Calculated properties

Formula & Space group & Case & Theory & Calculated band gap E$_{g}$ [eV] & measured \\
\hline
monoclinic ZnIn$_{2}$Se$_{3}$S & Cm, monoclinic & - & PBEsol & 0.93 & - \\
monoclinic NbW$_{2}$S$_{3}$Te$_{2}$Se & Cm, monoclinic & - & vdW-DF & 0.00 & - \\
rhombohedral InTe & R$\bar{3}$m, rhombohedral & 2D form, 3 layers & HSEsol & 1.27 & InTe (P63/mmc): band gap = 2.1 eV (film, 1 layer, scanning tunnelling spectroscopy) \\
monoclinic Al$_{3}$GaS$_{4}$Se$_{2}$ & Cm, monoclinic & - & HSE06 & 3.61 & - \\
VTaC2 & - & (100) film, about 13 Å thick, with W for the outermost V & HSEsol & 0.00 & - \\
monoclinic Ba$_{4}$Sr$_{2}$Ca$_{3}$ & C2/m, monoclinic & (010) surface plane, 4.7 Å film & HISS & 0.00 & - \\
ZrNbO4 & I41md & (110) surface, 4.8 Å film & PBEsol & 0.00 & - \\
monoclinic MgPt$_{2}$Si$_{2}$ & C2/m, monoclinic & (010) surface plane, 10.3 Å film & HSE06 & 0.00 & - \\
monoclinic Li$_{2}$CaI$_{4}$ & C2/m, monoclinic & (110) surface plane, 13.0 Å film & HSE12s & 4.95 & - \\
Ga2Te5 & I4/m & (101) surface, 10.3 Å film & HSE06 & 1.54 & Ga2Te5 (I4/m): smallest direct gap = 1.36 eV (film, optical absorption corrected for scattering) \\
Zr3RhCo2Ga3 & - & (10-10) film, about 12 Å thick (on the ordered crystal's own axes), with Ni for the outermost Co & r²SCAN & 0.00 & - \\
tetragonal MgCd$_{4}$S$_{3}$Te$_{2}$ & I$\bar{4}$m2, tetragonal & - & HSE06 & 1.74 & - \\